Calculated properties

rev-vdW-DF2 run on ReWO₆ (space group P2₁/m), in the WMoO₆ lattice finished: mean nearest-neighbour distance = 1.823 angstrom, average of the 5 shortest interatomic distances from the Re site = 1.893 angstrom
PET-MAD-S 1.6 (machine-learned potential) run on Y₂Tl₂S₃O (space group Pm), under biaxial strain of +2% in the (001) plane finished: cell volume per atom = 25.3 Å^3/atom
PBEsol run on MoNaO₂ (space group R-3m), +1.5% biaxial (11-20) strain at constant perpendicular cell length finished: density of states within about 0.2 eV of the Fermi energy = 0.272 states/eV per atom, average electron speed at the Fermi level = 6.189 10⁵ m/s, strain energy = 4.993 meV atom⁻¹, direction-averaged in-plane stress σip (positive for tension) = 5.487 GPa
PBEsol run on FePt2Ni4 (space group R-3m) (remark: doubtful: it includes the strain energy of another functional's geometry) finished: formation energy from the elements = 0.03 eV atom⁻¹
GW (G₀W₀@PBE) run on w-boron nitride (space group P6₃mc), -3% strain applied along the [11-20] axis finished: calculated energy band gap = 6.42 eV; vs experiment: unstrained BN (h-BN, P63/mmc): band gap = 5.9 eV (approximate)
LDA run on SnTiPbBaO₆ (space group F-43m), -2.4% strain applied along the [001] axis finished: cell volume per atom = 12.6 Å^3/atom
rev-vdW-DF2 run on CdSiTe₂ (space group P-6m2) (remark: doubtful) finished: density of states within about 0.2 eV of the Fermi energy = 0.215 states/eV per atom
PBEsol run on Nb2SeTe3, sheet finished: a = 3.541 angstrom, lattice parameter b = 6.210 angstrom, mean nearest-neighbour distance = 2.667 angstrom, thickness excluding van der Waals radii = 3.763 angstrom, minimum first-shell coordination distance d_min of Se = 2.558 angstrom, longest Se bond length in the first coordination shell = 2.559 angstrom
GFN1-xTB (tight binding) run on MoW₃Se₈ (space group Imm2), under biaxial strain of -1.6% in the (010) plane finished: cell volume per atom = 18.5 Å^3/atom
PBEsol run on BaGeCO (space group P3m1), in the PbGeCO lattice finished: density of states within about 0.2 eV of the Fermi energy = 0.998 states/eV per atom, average electron speed at the Fermi level = 2.215 10⁵ m/s
PBEsol run on CuAu-I-type MnPt, under biaxial strain of -1% in the (110) plane (remark: not the ground state) finished: net magnetization = 2.11 μB/atom
PBE+D3(BJ) run on WS₂ (tungsten disulphide) (space group P6₃/mmc), under biaxial strain of +1.2% in the (0001) plane finished: strain energy = 4.455 meV atom⁻¹, direction-averaged in-plane stress σip (positive for tension) = 3.479 GPa
r2SCAN run on AlBN2 (space group R3m), +2% biaxial strain in the (0001) plane, other dimensions held finished: lowest Γ-point phonon frequency excluding acoustic modes (imaginary reported as negative) = 314.6 1/cm
PBE run on TiZrSr₂O₆ (space group I4/m) finished: formation energy from the elements = -3.21 eV atom⁻¹
r2SCAN run on LiNiP2O7 (space group C2), -1.6% biaxial strain in the (100) plane finished: a = 6.626 angstrom, lattice parameter b = 7.770 angstrom, lattice parameter c = 4.367 angstrom, ρ_calc = 3.680 g/cm3, mean nearest-neighbour distance = 1.594 angstrom, minimum first-shell coordination distance d_min of Ni = 1.857 angstrom
PET-OMat-S (machine-learned potential) run on Sr₁₀As₅ClBr₄ (space group R-3m) (remark: without LO-TO splitting) finished: top zone-centre optical mode = 180 1/cm
HSE06 run on WMoTe4, sheet finished: calculated energy band gap = 1.62 eV
HSE06@PBE run on SnSeS, sheet (remark: doubtful) finished: CBM depth below vacuum = 5.13 eV
SevenNet-0+D3(BJ) (machine-learned potential) run on LiInBr4 (space group Cmmm) finished: cell volume per atom = 28.1 Å^3/atom
r2SCAN run on ReTaS₂Te₂ (space group Imm2), +3% biaxial (010) strain at constant perpendicular cell length finished: density of states within about 0.4 eV of the Fermi energy = 0.479 states/eV per atom, strain energy = 18.76 meV atom⁻¹, direction-averaged in-plane stress σip (positive for tension) = 4.036 GPa
LDA (VWN) run on MgZnO2 (space group P4/mmm), +2% uniaxial strain along [100], other dimensions held finished: average electron effective mass = 0.25 mₑ
LDA run on LaSb₂As₃ (space group P-6m2) (remark: without LO-TO splitting) finished: top zone-centre optical mode = 184 1/cm
LDA run on PtMg₂Si (space group P6₃/mmc) finished: cell volume per atom = 16.4 Å^3/atom; vs experiment: volume = 16.73 Å³/atom (diffraction)
HSE06@PBE run on GeSi₃O₈ (space group P321), under biaxial strain of +1% in the (0001) plane finished: calculated energy band gap = 6.40 eV
SCAN run on layered lithium nickelate (space group R-3m), under biaxial strain of +3.6% in the (0001) plane finished: cell volume per atom = 8.8 Å^3/atom
rSCAN run on gamma-silver sulfide iodide finished: harmonic mean of the directional hole effective masses = 1.179 mₑ
r2SCAN run on In6Se7 (space group P21/m), +0.8% uniaxial strain along [010] finished: strain energy = 0.312 meV atom⁻¹, axial stress under uniaxial loading (tensile positive) = 0.494 GPa
PBE run on WTaSe₄, atomically thin sheet, in-plane uniaxial ε = +0.5%, ⊥ shortest lattice translation finished: density of states within about 0.2 eV of the Fermi energy = 0.534 states/eV per atom, strain energy = 0.206 meV atom⁻¹, σ2D (uniaxial, tensile positive) = 0.448 N/m
PET-OMat-S (machine-learned potential) run on rock-salt scandium monosulfide (remark: without LO-TO splitting) finished: top zone-centre optical mode = 304 1/cm
GW (G₀W₀@PBE) run on SnSiC2 (space group P-4m2), +1.5% biaxial strain in the (110) plane finished: calculated minimum vertical band gap = 2.541 eV
PBEsol run on HfSi₃C₄ (space group P3m1) finished: cell volume per atom = 11.6 Å^3/atom
rev-vdW-DF2 run on GeBiSbTe₄ (space group Cm) finished: formation energy from the elements = -0.14 eV atom⁻¹